| Compound | Symmetry | Case | experimental value | Theory | Remark | net spin moment [Bohr magnetons per atom] |
|---|---|---|---|---|---|---|
| orthorhombic TbOF | Cmme | - | - | N12 | - | 0.00 |
| CsGdTe2 | P63/mmc | - | - | SOGGA | - | 1.75 |
| trigonal Fe2Si | P-3m1 | - | - | HSE12 | - | 1.56 |
| tetragonal Co2PtNiN | P4/mmm | under 10 GPa pressure | - | r²SCAN | - | 0.87 |
| monoclinic H4FeO2Br2 | C2/m | - | - | LDA+U | - | 0.44 |
| tetragonal Mn2RuZnC | P4/mmm | - | - | GGA-PBEsol | not the ground state | 0.79 |
| tetragonal Ba2FePbS6 | P4/mmm | - | - | DFT-LDA | - | 0.31 |
| monoclinic Fe2Pt3Pd2 | C2/m | parallel (FM) spin order | - | GGA-PBEsol | - | 1.03 |
| Nd2Co2Al | Immm | - | - | SOGGA | doubtful | 1.20 |
| hexagonal VS | P63mc | parallel (FM) spin order | - | HSE | - | 1.50 |
| monoclinic MnPtSe4 | C2/m | - | - | HSE | - | 0.51 |
| monoclinic H4FeO2Cl2 | C2/m | uniaxial strain ε = +1.5% along [001] | unstrained H4FeO2Cl2 (C2/m): saturation moment per atom = 0.4722 μB (in a saturating field, 4 K, static-field magnetization) | GGA-PBEsol | - | 0.44 |
| monoclinic V2Hf2S5Se3 | Pm | - | - | rev-vdW-DF2 | - | 0.17 |
| cubic MnAl | Pm-3m | (110)-plane biaxial strain: -0.5% | - | HSE | - | 1.77 |
| EuMgAl3 | I-4m2 | - | - | r²SCAN | - | 1.41 |
| MnCu4Al5 | P4/mmm | on the lattice of MnCu4Zn5 | - | rSCAN | - | 0.28 |
| rhodochrosite (MnCO3) | R-3c | +1% uniaxial strain along [0001] | - | mBJ | - | 0.00 |
| tetragonal Rh8Co | I4/mmm | under 8 GPa pressure | - | TM | - | 0.14 |
| cubic MnPd2Li | Fm-3m | - | - | WC | - | 1.11 |
| beta-BiFeO3 | Pnma | at 6 GPa | BiFeO3 (perovskite): saturation moment per atom = 0.01 μB (in a saturating field, 5 K, weak ferromagnetism of canted antiferromagnet, epitaxial film, SQUID magnetometry) | GGA-PBEsol | not the ground state | 0.58 |
| rhombohedral FePd | R-3m | - | FePd (alloy, Fm-3m): saturation moment per atom = 1.685 μB (magnetic induction) | vdW-DF-cx | - | 1.55 |
| tetragonal GdLa2O4Cl | P4/mmm | - | - | r²SCAN | - | 0.88 |
| B1 NpSe | - | - | - | r²SCAN | - | 2.22 |
| tetragonal EuZnSbF | P4/nmm | shear strain of +0.75% between the [001] and [100] directions | - | v2-sregTM | - | 1.74 |
| Fe3Mn2PdNi6 | Pmm2 | - | - | r²SCAN | - | 1.65 |
| hexagonal Mn3Ga | P63/mmc | - | Mn3Ga (tetragonal D0_22, I4/mmm): saturation moment per atom = 0.25 μB (approximate value) | PBEsol+SOC | - | 0.78 |
| hexagonal Nb2Fe3Co | P63/mmc | under 8 GPa pressure | - | GGA-PBEsol | - | 0.33 |
| rhombohedral Mn3NiS6 | R-3 | - | - | r²SCAN | doubtful | 0.90 |
| Hf4Mn | Ibam | -1% biaxial strain in the (001) plane | - | BEEF-vdW | - | 0.09 |
| tetragonal FeCo2Al3 | P4/mmm | - | - | DFT-LDA | - | 0.00 |
| monoclinic MnReB8 | P2/m | - | - | DFT-LDA | - | 0.05 |
| tetragonal Mn3P | I-4 | uniaxial [001] strain of +1.6%, laterally clamped | - | HSE | - | 2.28 |